Computed values

GaSrSiH [P3m1, #156] was studied in PBEsol, where its bulk modulus K equals 56 GPa.
Within PBEsol, Zn3CdO4 [Cm, #8] (remark: without LO-TO splitting) is found to have a maximum zone-center phonon frequency (no LO-TO splitting) of 530 cm^-1.
ZnCNi3 [Pm-3m, #221] was studied in PET-OMat-S (machine-learned potential), where its volume equals 10.6 A^3/atom.
β′-ZnCu was studied in MACE-MPA-0 (machine-learned potential) (remark: without LO-TO splitting), where its maximum zone-center phonon frequency (no LO-TO splitting) equals 188 cm^-1.
Within BKS (force field), α-quartz silica [P3_121, #152] is found to have a volume of 12.7 A^3/atom. Measurements on it find a volume of 12.58 Å³/atom (298 K, diffraction).
Within PBEsol, La2O2Te [I4/mmm] (+1.5% biaxial strain in the (001) plane) (remark: without LO-TO splitting) is found to have a maximum zone-center phonon frequency (no LO-TO splitting) of 401 cm^-1.
HfSiC2 [P3m1, #156] (-1.6% uniaxial strain along [1-100]) was studied in PBEsol (remark: doubtful), where its mh* (harmonic average over directions) equals 0.718 m₀.
Within PBEsol, rutile GeO2 [P42/mnm] is found to have a volume of 9.4 A^3/atom. Measurements on it find a volume of 9.23 Å³/atom (diffraction).
Within PBE, TiWHfC3 [P3m1, #156] (on the lattice of HfWVC3) is found to have a density of states within about 0.2 eV of the Fermi energy of 0.251 states/eV per atom.
VRb3O8 [I-42m, #121] was studied in PBEsol, where its volume equals 15.7 A^3/atom.
Within HSE06@PBE, Mg6SbAs3 [Cm, #8] is found to have a calculated band gap of 1.17 eV.
2H-NbLiS2 (-1% uniaxial strain along [0001]) was studied in HSE06, where its calculated band gap equals 1.14 eV.
Within r²SCAN, CsCl-type CuPd (+2.4% biaxial strain in the (001) plane) is found to have a volume of 13.4 A^3/atom. In the lab, unstrained CuPd (Pm-3m) shows a volume of 13.34 Å³/atom (diffraction).
Within MS2, rock-salt lanthanum antimonide [Fm-3m, #225] is found to have a volume of 34.1 A^3/atom. When LaSb (Fm-3m) is measured, the volume is 34.35 Å³/atom (diffraction).
Mo2CSi [P-6m2, #187] was studied in r²SCAN, where its volume equals 12.5 A^3/atom.
Within PBE, AlCu2Ni [F-43m, #216] is found to have a volume of 12.2 A^3/atom.